| Compound | Space group | Case | Functional | Remark | Result | expt. |
|---|---|---|---|---|---|---|
| Cs$_{2}$NaNbSe$_{4}$ | I$\bar{4}$2m | - | AM05 | - | calculated min. direct gap 1.806 eV | - |
| ordered Cd$_{0.25}$Zn$_{0.75}$S | Amm2 | - | DD-RSH-CAM | - | calculated band gap 3.46 eV | Cd0.25Zn0.75S (alloy, P63mc): band gap = 3.2 eV (film, optical absorption) |
| Ru5Pt3 | P-6m2 | - | PBEsol | - | calculated band gap 0.00 eV | - |
| ordered Zn$_{0.8}$Hg$_{0.2}$S | R3m | - | PET-MAD-S 1.6 (machine-learned potential) | without LO-TO splitting | maximum zone-center phonon frequency (no LO-TO splitting) 335 cm-1 | - |
| Fr$_{3}$CsPt$_{2}$H$_{4}$ | Amm2 | ε$_{biax}$ = -1.5% in the (100) plane | HSE06 | - | frequency of the lowest Γ-point optical mode (negative values denote imaginary frequencies) 19.50 cm-1 | - |
| Mg$_{2}$In | P$\bar{6}$2m | lattice fixed to that of Mg$_{2}$Ge | HSE06 | - | density of states N(E) averaged over approximately E$_{F}$ ± 0.2 eV 0.402 states/eV per atom | - |
| Hg$_{2}$SnPbAs$_{4}$ | I$\bar{4}$2m | - | LDA | without LO-TO splitting | maximum zone-center phonon frequency (no LO-TO splitting) 215 cm-1 | - |
| ordered In$_{0.6}$Ga$_{0.4}$As | R3m | - | optB88-vdW | doubtful: it includes the strain energy of another functional's geometry | E$_{form}$ -0.22 eV/atom | - |
| TiNiP | P$\bar{6}$m2 | - | r²SCAN | - | E$_{form}$ -1.01 eV/atom | - |
| SrBiAsO$_{6}$ | P312 | ε$_{biax}$ = +2.4% in the (0001) plane | PBEsol | - | volume 14.6 Å³/atom | - |
| TaPt2Cu | I4/mmm | - | TM | - | density of states N(E) averaged over approximately E$_{F}$ ± 0.2 eV 0.366 states/eV per atom; mean Fermi speed 3.247 10⁵ m/s | - |
| spinel nickel orthogermanate | - | - | rigid-ion Morse (force field) | - | volume 10.1 Å³/atom | - |